First-principles data

Experimentally, NiGa (Pm-3m) has a formation enthalpy of -91 kJ/mol (B2). At the revPBE level, B2 NiGa (Pm-3m) shows a ΔH_f of -0.34 eV/atom.
Experimentally, CaSi2O5 (P-1) has a formation enthalpy of -2483 kJ/mol (by high-temperature oxide melt calorimetry). According to BLYP, titanite-type CaSi2O5 has a ΔH_f of -2.88 eV/atom.
In experiments on NiCO3 (R-3c), the formation enthalpy is -664 kJ/mol (298 K). At the GGA-PBEsol level, gaspéite (NiCO3) shows a ΔH_f of -1.16 eV/atom.
Measurements on BaBr2 (Pnma) find a formation enthalpy of -750 kJ/mol, or -2.6 eV/atom. According to BLYP, orthorhombic BaBr2 has a ΔH_f of -2.32 eV/atom.
Experiment gives OsS2 (Pa-3) a formation enthalpy of -34.9 kcal/mol (298 K). At the LAK level, pyrite-type OsS2 shows a ΔH_f of -0.38 eV/atom.
As measured, NiWO4 (P2/c) has a formation enthalpy of -1.9492 eV/atom (298 K). According to optB88-vdW, NiWO4 (P2/c) has a ΔH_f of -1.92 eV/atom.
At the HSEsol level, LaCoGe3 (I4mm) shows a ΔH_f of -0.56 eV/atom.
At the r²SCAN0 level, Ba6Ge25 clathrate shows a ΔH_f of -0.29 eV/atom.
In the lab, BaCO3 (Pnma) shows a formation enthalpy of -291.3 kcal/mol (witherite, single crystal, 298 K). According to r²SCAN+D3, witherite (BaCO3) has a ΔH_f of -2.48 eV/atom.
According to PBE0, K2Ce(PO4)2 (I41/amd) has a ΔH_f of -2.68 eV/atom.
According to r²SCAN, Ce15B8N25 (R-3c) has a ΔH_f of -1.61 eV/atom.
At the r²SCAN, corrected for spin-orbit coupling level, Pb5Ge3O11 (P3) shows a ΔH_f of -1.49 eV/atom.